Computed values

r²SCAN predicts that InAuS (space group No. 166) has a calculated band gap Eg of 0.00 eV.

HSE06+D3 predicts that ordered HfSnS3.5Se0.5 (space group No. 156) has a calculated band gap Eg of 1.52 eV.

PBEsol predicts that ScZnIn2 (space group P4/mmm) has a calculated band gap Eg of 0.00 eV.

GW (G0W0 from HSE06) predicts that ordered In0.5Al0.5P (space group No. 156) (at the lattice parameters of InAlAs2) has a calculated band gap Eg of 2.02 eV. Experimentally, In0.5Al0.5P (alloy, F-43m) has a smallest direct gap of 2.69 eV (film, 5 K).

HSE12s+SOC gives ScNb3C2P2 (space group No. 156) a calculated band gap Eg of 0.00 eV.

r2SCAN+rVV10 predicts that TiNiCuAl (space group No. 164) (at the lattice parameters of HfNiCuAl) has a calculated band gap Eg of 0.00 eV.

r2SCAN+SOC predicts that NpIr2Si2 (space group No. 129) (+2.25% [001] uniaxial strain) (remark: not the ground state) has a calculated band gap Eg of 0.00 eV.

GW (G0W0 from r2SCAN) gives Zn5Te2SSe2 (space group P1) (P1 order with 67% unlike pairs) a calculated band gap Eg of 2.57 eV.

GW (G0W0 from r2SCAN) predicts that SnSi4O9 (space group No. 5) has a calculated band gap Eg of 5.47 eV.

HSEsol+SOC predicts that ZrAu4 (space group No. 87) has a calculated band gap Eg of 0.00 eV.

r2SCAN+rVV10 predicts that C2Cl4N3P (space group No. 63) (-2% [001] uniaxial strain) has a calculated band gap Eg of 3.94 eV.

r²SCAN predicts that ordered Ga0.5In0.5P0.5As0.5 (space group No. 46) has a calculated band gap Eg of 0.68 eV.

GW (G0W0 from r2SCAN) predicts that OsCl4 (space group No. 65) (+2% equibiaxial strain in (001)) has a calculated band gap Eg of 2.41 eV.

r²SCAN gives CrMnSb2O8 (space group No. 65) (+0.75% [010]/[100] shear strain) (remark: doubtful: the gap is so narrow that the bands may be crossed or inverted) a calculated band gap Eg of 0.04 eV.

HSE03 gives Ir3Pt4Cu (space group P4/mmm) a calculated band gap Eg of 0.00 eV.

HSE06+D3(BJ) predicts that Se (space group No. 67) (at 4.5 GPa) (remark: doubtful: the cell's symmetry or starting geometry may have kept it from a lower structure) has a calculated band gap Eg of 0.00 eV. In the lab, Se (trigonal) at ambient pressure shows a band gap of 1.8 eV (300 K, direct).

GW (G0W0 from r2SCAN) gives an isolated sheet of InSiTe3 (isotropic in-plane strain of -1.5%) a calculated band gap Eg of 1.94 eV.

DD-RSH-CAM predicts that SrB2S4 (space group R-3) has a calculated band gap Eg of 4.71 eV.

GW (G0W0 from r2SCAN) gives SrIn2O4 (space group No. 12) a calculated band gap Eg of 2.32 eV. Experimentally, SrIn2O4 (orthorhombic, Pnma) has a band gap of 3.67 eV (powder, diffuse reflectance).

PBEsol gives ordered Cd0.5Hg0.25Zn0.25S (space group No. 160) a calculated band gap Eg of 0.52 eV.

HSE12s predicts that Au4Ag2Cd3 (space group C2/m) (-2.4% biaxial strain in the (010) plane, other dimensions held) has a calculated band gap Eg of 0.00 eV.

HSE06 predicts that FeNi2Ga (space group No. 123) has a calculated band gap Eg of 0.00 eV.

vdW-DF2 gives Zr2TaS5Te (space group No. 8) a calculated band gap Eg of 0.00 eV.

PBEsol gives MnSTe (space group P-6m2) (remark: not the ground state) a calculated band gap Eg of 0.00 eV.